At the DFT-PBEsol level, ordered Hf0.25Zr0.75B [Cm] shows a mean density of states in a window of roughly ±0.4 eV centred on E_F of 0.634 states/eV per atom, a Hill-averaged shear modulus G_H of 136.1 GPa, a polycrystalline Young's modulus (Hill) of 326.8 GPa, a Γ-point frequency of the computational cell's topmost phonon branch of 639.8 cm⁻¹, a formation energy referenced to the Cmcm phases of HfB and ZrB of 2.777 meV/atom and a ν_H of 0.201.
At the DFT-PBEsol level, In6P3SbAs2 [C2/m] shows a mean density of states in a window of roughly ±0.4 eV centred on E_F of 0.453 states/eV per atom, a Hill-averaged shear modulus G_H of 30.64 GPa, a polycrystalline Young's modulus (Hill) of 80.66 GPa, a Γ-point frequency of the computational cell's topmost phonon branch of 263.0 cm⁻¹, a ν_H of 0.316 and an aggregate compressional wave velocity V_P of 4.172 km/s.
According to DFT-PBEsol, Zr6Ta3Ir2Rh [Cmmm] has a mean density of states in a window of roughly ±0.4 eV centred on E_F of 0.898 states/eV per atom, a Γ-point frequency of the computational cell's topmost phonon branch of 217.2 cm⁻¹ and a formation energy referenced to the P4/mmm phases of Zr2TaRh and Zr2TaIr of -4.422 meV/atom.
According to r2SCAN+D3(BJ), SnTi4GeAs2Te4 [I-42m] (at 6 GPa) has a mean density of states in a window of roughly ±0.4 eV centred on E_F of 0.449 states/eV per atom.
At the DFT-PBEsol level, Ti6Hf3CN2 [C2/m] shows a mean density of states in a window of roughly ±0.4 eV centred on E_F of 0.656 states/eV per atom, a Hill-averaged shear modulus G_H of 89.13 GPa, a polycrystalline Young's modulus (Hill) of 223.2 GPa, a Γ-point frequency of the computational cell's topmost phonon branch of 685.6 cm⁻¹, a ν_H of 0.252 and an aggregate compressional wave velocity V_P of 5.754 km/s.
At the DFT (r2SCAN) level, cubic spinel V2MgO4 (+2% biaxial strain in the (001) plane) (remark: not the ground state) shows a mean density of states in a window of roughly ±0.4 eV centred on E_F of 0.412 states/eV per atom, a degree of spin polarisation around E_F of 99.68 %, a largest local magnetic moment (spin contribution) of 1.646 μB, an E(ε) − E(0) of -0.022 meV/atom and an average of the two in-plane principal stresses (tension taken as positive) of 0.366 GPa. In the lab, V2MgO4 (Fd-3m) shows an ordered moment of 0.47 μB (for V, the component along c, at a low temperature, by neutron diffraction, on a single crystal).
At the PBEsol+SOC level, MnZn6CoN2 [I4/mmm] (remark: doubtful) shows a mean density of states in a window of roughly ±0.4 eV centred on E_F of 0.443 states/eV per atom, a largest local magnetic moment (spin contribution) of 2.071 μB and a maximum magnitude of the site-projected orbital moment of 0.046 μB.
According to AM05, Au2Ca2AsP [Cm] has a mean density of states in a window of roughly ±0.4 eV centred on E_F of 0.255 states/eV per atom and a formation energy referenced to the P-6m2 phases of CaAuAs and CaAuP of -0.032 meV/atom.
According to rVV10, PtNiRh10 [I4/mmm] has a mean density of states in a window of roughly ±0.4 eV centred on E_F of 1.488 states/eV per atom, a degree of spin polarisation around E_F of -1.45 % and a largest local magnetic moment (spin contribution) of 0.447 μB.
According to DFT-PBEsol, AuNb4 [I4/m] has a mean density of states in a window of roughly ±0.4 eV centred on E_F of 0.985 states/eV per atom and a Γ-point frequency of the computational cell's topmost phonon branch of 229.4 cm⁻¹.
At the DFT (LDA) level, Ga4HgZnPd2La2 [C222] shows a mean density of states in a window of roughly ±0.4 eV centred on E_F of 0.614 states/eV per atom.
At the optB86b-vdW level, VW5N6 [P-6m2] shows a mean density of states in a window of roughly ±0.4 eV centred on E_F of 0.505 states/eV per atom.